Q: What does DFT-r2SCAN give for tetragonal Mn3MoSm2Ge4 [P-4m2]?
A: The K0 is 96 GPa.

Q: What does r2SCAN+U give for monoclinic GaFe3O4F4 [Pm]?
A: The K0 is 156 GPa.

Task: estimate the DFT-r2SCAN result for hexagonal SnZnNi6 [P-6m2].
Answer: K0 184 GPa

Q: What does DFT-r2SCAN give for cubic CrGe [P213]?
A: The K0 is 75 GPa.

Task: estimate the r2SCAN+rVV10 result for hexagonal RbBC8 [P-62m].
Answer: K0 92 GPa

Task: estimate the DFT-r2SCAN result for orthorhombic PdFe2Mn [Immm].
Answer: K0 153 GPa

Q: What does DFT-r2SCAN give for orthorhombic FeLaSi2 [Cmcm]?
A: The K0 is 96 GPa.

Q: What does DFT-r2SCAN give for orthorhombic Co3Mn [Immm]?
A: The K0 is 182 GPa.

Task: estimate the DFT-r2SCAN result for orthorhombic Co6Mn4CrVB6 [Amm2].
Answer: K0 234 GPa

Task: estimate the r2SCAN+U result for orthorhombic Cu8GeSi3O16 [C222].
Answer: K0 118 GPa

Q: What does DFT-r2SCAN give for tetragonal Au2ZnGeS4 [I-4]?
A: The K0 is 51 GPa.

Task: estimate the DFT-r2SCAN result for monoclinic SbO5As [C2/c].
Answer: K0 85 GPa

Task: estimate the r2SCAN+U result for trigonal V2In4Fe8BaO24 [P-3m1].
Answer: K0 158 GPa

Q: What does DFT-r2SCAN give for orthorhombic ZnNi3Fe2 [Cmmm]?
A: The K0 is 176 GPa.

Q: What does DFT-r2SCAN give for orthorhombic BaSi2 [Pnma]?
A: The K0 is 34 GPa.
Measurements on it find a bulk modulus of 27.9 GPa.

Q: What does r2SCAN+rVV10 give for B2O3 [P1]?
A: The K0 is 9 GPa.
In the lab, B2O3 (amorphous, glass) shows a bulk modulus of 14.2 GPa (ultrasonic).

Task: estimate the r2SCAN+rVV10 result for Ra2Sr2Ag2PbBi2Te6 [R-3m].
Answer: K0 38 GPa

Task: estimate the DFT-r2SCAN result for Ti7Mn8Ga [R3m].
Answer: K0 32 GPa

Task: estimate the DFT-r2SCAN result for orthorhombic B6P [Pmna].
Answer: K0 172 GPa
Experimentally, B6P (rhombohedral, alpha-boron related, R-3m) has a bulk modulus of 192 GPa (powder, 300 K, synchrotron X-ray diffraction in diamond anvil cell).

Q: What does DFT-r2SCAN give for tetragonal In2HgGeAs4 [I-42m]?
A: The K0 is 59 GPa.

Task: estimate the DFT-r2SCAN result for trigonal Ru3Co [P-3m1].
Answer: K0 297 GPa

Task: estimate the r2SCAN+rVV10 result for cubic AlLa3O [Pm-3m].
Answer: K0 73 GPa

Task: estimate the r2SCAN+rVV10 result for trigonal VNb2S4 [P-31m].
Answer: K0 101 GPa

Task: estimate the r2SCAN+U result for TiV2O6 [P42/m].
Answer: K0 205 GPa

Task: estimate the r2SCAN+rVV10 result for triclinic Mo3CoTe4 [P-1].
Answer: K0 50 GPa

Q: What does r2SCAN+U give for CsCr2OsO6 [Cmcm]?
A: The K0 is 58 GPa.

Q: What does r2SCAN+U give for MgTi3V9O16 [R-3m]?
A: The K0 is 162 GPa.

Task: estimate the r2SCAN+rVV10 result for trigonal SnCa2I3 [P3m1].
Answer: K0 17 GPa

Q: What does r2SCAN+U give for orthorhombic MnCuSiO4 [Pnma]?
A: The K0 is 103 GPa.

Q: What does DFT-r2SCAN give for rhombohedral In2Pt6Y [R3m]?
A: The K0 is 145 GPa.

Q: What does DFT-PBEsol give for rhombohedral Cu5Co13Y6 [R-3m]?
A: The K0 is 140 GPa.

Task: estimate the DFT-r2SCAN result for hexagonal Ni3ScH [P63/mmc].
Answer: K0 167 GPa